Calculated properties

| Crystal | Space group | Theory | Result | expt. |
|---|---|---|---|---|
| WS$_4$ | C2/c | r2SCAN+rVV10 | crystal density 4.42 g/cm3; signed distance to the hull of all other phases (positive above) 242 meV per atom; E$_{coh}$ per atom 4.45 eV per atom | - |
| AgHg$_2$GaS$_4$ | P4$_2$/n | DFT (r2SCAN) | enthalpy of formation -0.4 eV per atom | - |
| LiSr2AlAs2Se | P2/m | DFT (r2SCAN) | shear modulus of elasticity 36 GPa; elastic modulus 87 GPa | - |
| Ti$_3$VIr$_2$O | Fd$\bar{3}$m | DFT (r2SCAN) | crystal density 10.41 g/cm3; signed distance to the hull of all other phases (positive above) 34 meV per atom; E$_{coh}$ per atom 6.48 eV per atom; DOS at E$_F$ 0.53 per eV per atom | - |
| MnHfMoO7 | P-3 | r2SCAN+U+rVV10 | enthalpy of formation -2.4 eV per atom | - |
| SrCd$_2$As$_2$ | P$\bar{3}$m1 | r2SCAN+rVV10 | enthalpy of formation -0.8 eV per atom | - |
| SrSnSe$_2$(0001) slab | R$\bar{3}$m | r2SCAN+rVV10 | surface energy per unit area 0.3 J/m2 | - |
| Ni$_2$IrPt | R$\bar{3}$m | DFT (r2SCAN) | enthalpy of formation 0.0 eV per atom | - |
| γ′-V$_2$O$_5$ | - | DFT (r2SCAN) | volume 13 A^3/atom | V2O5 (Pmmn): volume = 12.65 Å³/atom (diffraction) |
| NaTa$_2$N$_3$ | R3m | DFT (r2SCAN) | volume 12 A^3/atom | - |
| Sc$_2$Te$_3$ | Fddd | an optimally tuned hybrid (PBE-based) | tuned SR EXX fraction 34.0 %; spread of the Wannier function used for tuning 3.30 Å² | - |
| Li$_7$MgCd$_4$AlGe$_3$O$_{16}$ | P1 | HSEsol | enthalpy of formation -2.0 eV per atom | - |